Calculations on full-Heusler TiNi₂Sn (pressurized to 4 GPa) with GGA-PBEsol yield a C44 of 87.72 GPa and a VRH Poisson's ratio of 0.388. In experiments on unstrained LiBO2 (P21/c), the volume is 9.26 Å³/atom (diffraction). Calculations on LiBO2 (I-42d) (-0.75% biaxial strain in the (001) plane) with PW91 yield an atomic volume of 7.3 A^3/atom. Calculations on hexagonal Mg₆CdIn (No. 187) with r2SCAN meta-GGA yield a crystal density of 3.573 g/cm^3, a mean nearest-neighbor separation of 3.101 Å, a unit cell dimension a of 6.308 Å, a cell length c of 5.030 Å, an average distance from Cd to its 12 nearest neighbors of 3.124 Å and an average distance from In to its 12 nearest neighbors of 3.131 Å. Calculations on aluminum nitride ((0001) plane strained biaxially by -1.5%) with GGA-PBEsol yield a harmonic mean of the directional hole effective masses of 0.771 mₑ, a strain energy Es of 7.047 meV/atom and a mean in-plane stress (negative in compression) of -7.239 GPa. Measurements on ZnTe (P63mc) find a band gap of 2.3 eV (nanostructure, micro-photoluminescence of single nanowires at room temperature). With WC, we obtain for hexagonal zinc telluride (No. 186) (+2.4% uniaxial deformation along [0001], cell otherwise fixed) a calculated band-gap energy of 1.08 eV. With GGA-PBEsol, we obtain for Ni2Ga3 (P-3m1) an electronic density of states near the Fermi level (within about 0.2 eV) of 0.280 states/eV per atom, a free-carrier plasma energy averaged over all directions of 5.502 eV, an unscreened plasma energy in the basal plane of 5.906 eV, an intraband plasma frequency ωp (E ∥ c) of 4.588 eV, a mean ρ0 × λ over crystal directions of 12.76 10⁻¹⁶ Ω m² and a ρλ perpendicular to the c-axis of 11.21 10⁻¹⁶ Ω m². Measurements on BaF2 (Fm-3m) find a volume of 19.86 Å³/atom (diffraction). Calculations on frankdicksonite (barium fluoride) with PET-OMat-S (machine-learned potential) yield an atomic volume of 20.7 A^3/atom. Calculations on cubic ZrCoBi (No. 216) with DFT-LDA yield a ΔHf of -0.55 eV per atom. Calculations on tetragonal Cs₂HF (No. 123) with DFT-LDA yield a Hill shear modulus of 10.26 GPa, an aggregate Young's modulus Y (VRH) of 26.58 GPa, a maximum zone-centre phonon frequency ω_max of the modelled cell of 563.0 cm-1, a VRH Poisson's ratio of 0.295, a longitudinal sound speed in the polycrystalline material of 2.758 km/s and a polycrystalline shear wave velocity of 1.487 km/s. Measurements on unstrained La2O3 (P-3m1) find a band gap of 6.0 eV. With HSE06@PBE, we obtain for hexagonal La2O3 (P-3m1) (+1.2% biaxial strain in the (0001) plane) a calculated band-gap energy of 5.59 eV. In the lab, CaCd2As2 (P-3m1) shows a volume of 23.99 Å³/atom (diffraction). Calculations on trigonal CaCd₂As₂ (No. 164) with GGA-PBEsol yield an atomic volume of 23.5 A^3/atom. Calculations on cubic ZrAu₂In (No. 225) (in the unit cell of ZrCu₂In) with DFT-LDA yield an electronic density of states near the Fermi level (within about 0.2 eV) of 0.302 states/eV per atom.